crystal  symmetry  method  energy of formation [eV/atom]  experimental value
VRuAs  F-43m  GGA-PBEsol  -0.35  -
Th3PtCd5  P-6  r²SCAN  -0.45  -
LiGeI3  Imm2  r2SCAN+rVV10  -0.70  -
CsBiO2  P-3m1  r²SCAN  -1.40  -
RbVMoO6  Cc  r²SCAN  -2.34  -
neighborite (sodium magnesium fluoride)  -  r²SCAN  -3.51  formation enthalpy -1702 kJ/mol (powder, 298 K, precipitation calorimetry)
ZnGa2P4  C2221  r²SCAN  -0.31  -
CsRuHgAs  Cmce  r²SCAN  -0.40  -
Li2VO2N  C2/c  r2SCAN+rVV10  -1.98  -
La2Ti2O7  P21  r²SCAN  -3.64  -
RbCaHF2  P4/mmm  r2SCAN+rVV10  -2.68  -
CaHfMoH6  F-43m  r²SCAN  -0.39  -